Simulation summary

* La$_{2}$ZnO$_{4}$ [I4/mmm]: r²SCAN+rVV10 total magnetic moment per atom 0.00 μB/atom
* LiPtSb [Pnma]: r2SCAN meta-GGA cell volume per atom 18.6 Å^3/atom
* Zr$_{2}$CBi$_{2}$ [R$\bar{3}$m]: r²SCAN+rVV10 cell volume per atom 22.6 Å^3/atom
* Y$_{2}$MgSe$_{4}$ [P2/m]: r²SCAN+rVV10 calculated E$_{gap}$ 1.44 eV
* NaAgIn$_{4}$Sn [P4/mmm]: DFT (PBEsol) logarithmic average phonon frequency ω$_{log}$ 6.1 meV, London magnetic penetration depth of the defect-free crystal 42 nm, coherence length ξ of the defect-free superconductor 265 nm, Fermi-surface variation of the superconducting energy gap Δ 23 %, product λ⟨ω²⟩ of EPC constant and mean square phonon frequency 56 meV²
* Ag(NH$_{3}$)Br [P2$_{1}$/m]: r²SCAN+D4 cell volume per atom 13.6 Å^3/atom [expt.: volume 13.75 Å³/atom (100 K, diffraction)]
* SrPt$_{2}$B$_{2}$ [I4/mmm]: r2SCAN meta-GGA mass density 10.25 g/cm3, atomization energy per atom 5.53 eV per atom, DOS(E$_{F}$) 0.209 per eV per atom
* Cu$_{2}$MgS$_{2}$ [P$\bar{3}$m1]: r2SCAN meta-GGA calculated E$_{gap}$ 1.34 eV